Computed values

## silver antimony telluride (AgSbTe₂) (space group R3̄m)
HSEsol results
average volume per atom: 27.2 Å3/atom
measured: AgSbTe2 (P4/mmm): volume 27.91 Å³/atom (293 K, diffraction)

## V₃O₆(AsO₄) (space group P4̄m2)
HSE06 results
computed smallest direct band-gap energy E_g,dir: 3.03 eV

## CuHgSBr (space group Pmma)
HSE06+D3 results
formation enthalpy: -0.38 eV/atom

## Tl2SnCl6 (space group Fm-3m)
DD-r2SCANH with spin-orbit coupling results
smallest vertical gap relative to the band gap E_g, both from DD-r2SCANH: 0.26 eV

## praseodymium hexaboride (PrB₆) (space group Pm3̄m)
PBE results
B_0: 175 GPa

## Cr3Si-type Mo₃Sn
r2SCAN results
mass density: 10.22 g cm⁻³
energy above the lowest-energy combination of other phases: 55 meV/atom
atomization energy per atom: 4.98 eV/atom
Fermi-level density of states: 0.55 per eV per atom

## (0 1 0) NbNiB surface (space group Cmcm), non-spin-polarized
r2SCAN results
vacuum work function: 4.96 eV

## quaternary Heusler TiFeCoAl
PBEsol results
formation enthalpy: -0.60 eV/atom

## CsRuSe2 (space group C2/c)
r2SCAN results
average volume per atom: 32.5 Å3/atom

## Ba₂BeB₆O₁₂ (space group R3m)
r2SCAN results
total magnetic moment per atom: 0.00 μB per atom

## Sr2Pd2Al (space group Fdd2)
r2SCAN results
formation enthalpy: -0.69 eV/atom

## KTl (space group Cmce)
r2SCAN results
average volume per atom: 40.1 Å3/atom

## Na2LuBiO4 (space group I-4m2)
HSE06 results
average volume per atom: 13.9 Å3/atom

## BeUN₂ (space group P4/mmm)
r2SCAN results
largest atom-resolved magnetic moment: 0.82 μB
magnetization: 0.00 T
absolute DOS spin polarization at E_F: 0.0 %
energy by which FM order is favored over the best competing order: -11.4 meV per magnetic atom

## NbNi4As2 (space group P42/mnm)
r2SCAN results
mass density: 8.93 g cm⁻³
energy above the lowest-energy combination of other phases: 23 meV/atom
atomization energy per atom: 4.74 eV/atom
Fermi-level density of states: 0.74 per eV per atom

## NiReF₆ (space group R3̄)
PBE+U results
largest atom-resolved magnetic moment: 1.75 μB
magnetization: 0.11 T
energy by which FM order is favored over the best competing order: -28 meV per magnetic atom